Calculated properties

With SCAN+rVV10, we obtain for BaTiO3 (R-3) a volume of 14.2 Å³ per atom. As measured, BaTiO3 (R3m) has a volume of 12.84 Å³/atom (diffraction). Calculations on Na2Be2PAs (P-6m2) with DFT-PBEsol yield a volume of 17.7 Å³ per atom. Calculations on BiGe2NbO6 (No. 146) with rVV10 yield a formation energy of -1.75 eV per atom. With MACE-MPA-0 (machine-learned potential), we obtain for CdPbGeO4 (Pmc21) (+1.6% biaxial strain in the (100) plane) a lowest optical phonon at the zone centre (negative if imaginary) of -26.44 cm⁻¹. Calculations on CsIr3Rb2S6 (No. 8) with DFT-HSE06 yield a volume of 21.5 Å³ per atom. Calculations on CaO2Tl2 (No. 166) with rev-vdW-DF2 yield a bulk modulus of 38 GPa. Calculations on IrNi4Zn5 (No. 123) with HISS yield a density of states within about 0.2 eV of the Fermi level of 0.258 states/eV per atom. Calculations on Ga2Ge3InLa3Y3 (No. 5) (-3% biaxial strain in the (001) plane) with DFT-r2SCAN yield a lattice constant a of 9.132 Å, a lattice constant b of 10.95 Å, a lattice constant c of 6.183 Å, a density of 6.361 g/cm³, a mean distance to the nearest neighbour of 2.820 Å and a shortest distance from Ge to its first shell of neighbours of 2.575 Å. Calculations on InGaP2 (P3m1) (at 1.5 GPa) with DFT-r2SCAN yield a lattice constant a of 3.973 Å, a lattice constant c of 6.584 Å, a density of 4.547 g/cm³, a mean distance to the nearest neighbour of 2.398 Å, a shortest distance from Ga to its first shell of neighbours of 2.348 Å and a longest distance from Ga to its first shell of neighbours of 2.409 Å. With mBJ, we obtain for Al4SSn2Te (No. 82) a computed smallest direct gap of 1.328 eV. Calculations on Ag2In2Se3Te (No. 5) with DFT-r2SCAN yield a hole mass (harmonic mean over directions) of 0.157 m_e. Calculations on Ti3Ru (Cmcm) with PET-MAD-S 1.6 (machine-learned potential) yield a volume of 15.7 Å³ per atom.